GGA-PBE run on GaCoRuCr in P-43m, cubic finished: net magnetic moment = 0.5 μB/atom
GW (G0W0 from PBE) run on wurtzite aluminum nitride, under biaxial strain of +1.6% in the (10-10) plane, other dimensions fixed finished: calculated smallest direct gap = 5.810 eV; vs measured: unstrained AlN (hexagonal, P63mc): band gap = 6.0 eV
r²SCAN run on Ba2CoVO6 in Pmm2 finished: density of states within about 0.2 eV of the Fermi level = 0.208 states/eV per atom, spin polarisation near the Fermi level = -61.96 %, largest spin moment on one atom = 2.478 μB
r²SCAN run on CrTiCSi in R3m, rhombohedral, uniaxial strain ε = -3% along [0001] finished: lattice constant a = 2.995 Å, lattice constant c = 18.17 Å, density = 4.939 g/cm³, mean distance to the nearest neighbour = 2.141 Å, shortest distance from Si to its first shell of neighbours = 2.514 Å, longest distance from Si to its first shell of neighbours = 2.995 Å
GGA-PBE run on VTaO₄ in P-42₁m, tetragonal, with the lattice vectors of TaNbO₄ finished: density of states within about 0.4 eV of the Fermi level = 0.348 states/eV per atom, spin polarisation near the Fermi level = 95.83 %, largest spin moment on one atom = 1.735 μB
MACE-MPA-0 (machine-learned potential) run on pyrochlore lutetium hafnate in Fd-3m, cubic finished: lowest optical phonon at the zone centre (negative if imaginary) = -34.49 cm⁻¹
MS2 run on InPd₂La in P6₃/mmc, hexagonal, under 8 GPa finished: volume = 20 Å³/atom; vs measured: InPd2La (P63/mmc) at ambient pressure: volume = 21.84 Å³/atom (293 K, diffraction)
PET-MAD-S 1.6 (machine-learned potential) run on tin telluride in Fm-3m, cubic, with the lattice vectors of GeTe (remark: without LO-TO splitting) finished: highest zone-center phonon frequency = 107 cm-1; vs measured: unstrained SnTe (rock salt, Fm-3m): zone-centre TO phonon = 3.2 meV, or 25.8 cm⁻¹ (4 K)
GGA-PBE run on Sn₈CuAu in C222, orthorhombic, -1.2% (100) biaxial strain finished: lattice constant a = 6.716 Å, lattice constant b = 11.58 Å, lattice constant c = 6.454 Å, density = 8.005 g/cm³, mean distance to the nearest neighbour = 2.812 Å, shortest distance from Cu to its first shell of neighbours = 2.784 Å
DFT-LDA run on half-Heusler BiNiMg in F-43m, cubic, under 3 GPa finished: calculated band gap = 0.0 eV
vdW-DF-cx run on PdAs2 in I4/mmm, +1.2% biaxial strain in the (001) plane finished: volume = 18 Å³/atom; vs measured: unstrained PdAs2 (Pa-3): volume = 17.87 Å³/atom (diffraction)
DFT-LDA run on beta-GaCo, -4.5% (001) biaxial strain finished: volume = 11 Å³/atom; vs measured: unstrained GaCo (Pm-3m): volume = 11.92 Å³/atom (diffraction)
GGA-PBE run on PdAu in Imm2 (remark: doubtful: the average over energy may be far from the value at the Fermi level itself, and can even change the other way) finished: density of states within about 0.4 eV of the Fermi level = 0.729 states/eV per atom
GGA-PBEsol run on WAs in P63mc finished: formation energy = 0.4 eV/atom
MACE-MPA-0 (machine-learned potential) run on CsCl-type CaHg in Pm-3m finished: longitudinal speed of sound in a polycrystal = 2.749 km/s, transverse speed of sound in a polycrystal = 1.572 km/s, elastic Debye temperature = 172.3 K
GGA-PBEsol run on GeSi2O6 in C222, at 6 GPa finished: calculated smallest direct gap = 4.831 eV
MACE-MPA-0 (machine-learned potential) run on nickel oxide in Fm-3m, cubic, -2% (001) biaxial strain (remark: not the ground state) finished: volume = 9 Å³/atom; vs measured: unstrained NiO (Fm-3m): volume = 9.08 Å³/atom (diffraction)
GGA-PBEsol run on GaCu₃N in Pm-3m, cubic finished: density of states within about 0.2 eV of the Fermi level = 0.372 states/eV per atom, shear modulus (Hill average) = 33.07 GPa, Young's modulus (Hill average) = 92.06 GPa, elastic constant C11 = 203.9 GPa, elastic constant C12 = 111.2 GPa, elastic constant C44 = 26.31 GPa
HSE03 run on HfCe₃O₈ in C2/m, monoclinic finished: calculated smallest direct gap = 3.432 eV
GGA-PBE run on SnGe7 in P-43m (remark: without LO-TO splitting) finished: highest zone-center phonon frequency = 254 cm-1; vs measured: Ge0.875Sn0.125 (alloy, diamond cubic, biaxially strained, Fd-3m): highest zone-centre phonon = 291.1 cm⁻¹ (film, 300 K, Raman spectroscopy)
SCAN run on PdKCsF₆ in F-43m, cubic finished: formation energy = -2.3 eV/atom
PET-OMat-S (machine-learned potential) run on NiPt₃Si₄ in Pm, monoclinic, +3% (001) biaxial strain finished: volume = 15 Å³/atom
MACE-MPA-0 (machine-learned potential) run on RuRhCo8 in P3m1 finished: formation energy = 0.1 eV/atom
rSCAN run on Ni₂RuSi₆ in P-3m1, trigonal finished: density of states within about 0.2 eV of the Fermi level = 0.229 states/eV per atom